formula, symmetry, system, functional, result, experimental value
disodium dimolybdate, "Cmce, No. 64", -, r²SCAN, K_0 51 GPa, -
RuSbS, "P21, No. 4", -, r2SCAN+rVV10, net magnetic moment μ 0.0 Bohr magnetons per atom, -
CuBe4AlO6, P63/mmc, (11-20) surface, PBEsol, specific surface energy 1.5 J m-2, -
B2SO6, "I4/m, No. 87", (213) facet, r2SCAN+rVV10, E_vac − E_VBM 8.4 eV, -
Si7N8, Imm2, -, r²SCAN, net magnetic moment μ 0.0 Bohr magnetons per atom, -
calcium thioaluminate, "Fddd, No. 70", -, HSE06, computed direct gap E_g^dir 4.73 eV, "optical gap = 4.83 eV (at 13 K, by optical absorption, on a single crystal)"
Ca3Cu3BiP2, Cmcm, no spin, r2SCANh, computed E_g 0.5 eV, -
Ba4Sr4Zn4TaW3O24, "P-43m, No. 215", neutral O vacancy (V(O)), r²SCAN, total magnetic moment change ΔM upon vacancy formation 0.00 Bohr magnetons, -
Co5Si3, P63/mcm, -, r²SCAN, rigidity modulus 88 GPa; modulus of elasticity 231 GPa, -
L12 GdAl3, -, (221) facet, r²SCAN, specific surface energy 1.1 J m-2, -
In4Ga3O9(AsO4), "R-3, No. 148", -, r2SCAN+rVV10, calculated density 6.37 g/cm3; formation energy ΔE_cp relative to the most competing phases 107 meV/atom; cohesive energy E_c 4.67 eV atom⁻¹, -
lanthanum oxyselenide, "P-3m1, No. 164", -, r²SCAN, rigidity modulus 50 GPa; modulus of elasticity 129 GPa, -
HfTa8Al, C2/m, -, r²SCAN, K_0 175 GPa, -
intermetallic NiPt2, "P-3m1, No. 164", -, r2SCAN+rVV10, computed E_g 0.0 eV, -
Li2GdScNb20O32, "P1, No. 1", -, r²SCAN, computed E_g 0.5 eV, -
yttrium actinium selenide (YAcSe3), "Cmcm, No. 63", (023) facet, r2SCAN+rVV10, specific surface energy 0.8 J m-2, -
MgSc4Al6O16, P2/c, -, HSE06, computed direct gap E_g^dir 6.06 eV, -
SrLa2O4, Pnma, (100) surface, r²SCAN, specific surface energy 0.8 J m-2, -
EuZn15Ge16As24P8, "P1, No. 1", -, HSE06, computed E_g 1.1 eV, -
intermetallic Mn3Al, "I4/mmm, No. 139", -, r²SCAN, computed E_g 0.0 eV, -
Ni4GeSi, "P21/m, No. 11", -, r²SCAN, enthalpy of formation -0.4 eV atom⁻¹, -
Ca2AsN, "I4/mmm, No. 139", -, r²SCAN, calculated density 3.25 g/cm3; formation energy ΔE_cp relative to the most competing phases 58 meV/atom; cohesive energy E_c 4.05 eV atom⁻¹; DOS(E_F) 0.44 per eV per atom, -
copper oxide (Cu3O4), "C2/m, No. 12", -, r2SCAN+U+rVV10, maximum local magnetic moment 0.56 Bohr magnetons; μ_0M 0.00 T; abs((N_↑ − N_↓)/(N_↑ + N_↓)) at E_F 0.00 %; ferromagnetic stabilization energy relative to the lowest competing magnetic order -9 meV per magnetic atom, -
palladium tin boride (Pd6Sn2B), "Fm-3m, No. 225", -, r²SCAN, rigidity modulus 30 GPa; modulus of elasticity 84 GPa, -